First-principles data

When trigonal MgHf2RhPd2Sb3 (#156) is calculated with r2SCAN meta-GGA, the volume is 20.9 Å³/atom.

We ran r2SCAN meta-GGA on orthorhombic Zn2Si5O12 (#19) and found that its shear modulus is 38 GPa and its Young's modulus is 86 GPa.

When monoclinic Hf4Ti2RhIr5Bi2Sb4 (#11) is calculated with r2SCAN meta-GGA, the formation energy is -0.53 eV/atom.

When hexagonal Ta2CP (#194) is calculated with r2SCAN meta-GGA, the shear modulus is 154 GPa and the Young's modulus is 383 GPa.

When hexagonal WRe2N (#187) is calculated with r²SCAN, with independent particles, the film's extinction coefficient k at 365 nm is 2.71 and the film's refractive index n at 365 nm is 4.05.

We ran r²SCAN+rVV10 on triclinic AuSbTe (#2) and found that its shear modulus is 22 GPa and its Young's modulus is 54 GPa.

When cubic Sc8N7 (#225) is calculated with r2SCAN meta-GGA, the formation energy is -2.04 eV/atom.

We ran HSE06 hybrid DFT on LuTaO4 (P2/c) and found that its static dielectric constant is 19.7. Experiment gives it a static permittivity of 16.2 (M'-type fergusonite, P2/a, ceramic, 300 K, infrared reflectivity fit).

When cubic Ba2AuBi (#225) (temperature: 300, bands: hse06, carriers: holes, doping: 19) is calculated with r²SCAN's bands fitted to HSE06's (with spin-orbit coupling), the band gap of the bands used, in HSE06 with spin-orbit coupling is 0.56 eV.

When the (103) surface of ClF (I4mm) is calculated with r²SCAN+rVV10 (remark: perhaps lowered by a distortion), the surface energy is 0.07 J/m2.

When Nb3Au (Pm-3m) is calculated with r2SCAN meta-GGA, the volume is 17.7 Å³/atom. When Nb3Au (Pm-3n) is measured, the volume is 17.66 Å³/atom (diffraction).

We ran the bands' velocities (r²SCAN, with PBEsol's spin-orbit correction) on rhombohedral Th2CN (#166) (spin-orbit: if heavy) and found that its plasma energy in r2SCAN, with any correction for spin-orbit coupling is 4.95 eV.

We ran r²SCANh on cubic TiPtSi (#216) and found that its formation energy is -1.13 eV/atom.

We ran DFT (PBEsol) on the tetragonal Tc4GeSi(110) surface (#123) and found that its work function is 4.56 eV.

When wolframite-type MgWO4 (#13) is calculated with r2SCAN meta-GGA, the density is 6.89 g/cm³, the energy above competing phases is -99 meV/atom and the cohesive energy is 6.16 eV/atom. Experimentally, MgWO4 (P2/c) has a density of 6.89 g/cm³.

We ran r2SCAN meta-GGA on orthorhombic Sr2Bi2O5 (#62) and found that its shear modulus is 28 GPa and its Young's modulus is 72 GPa.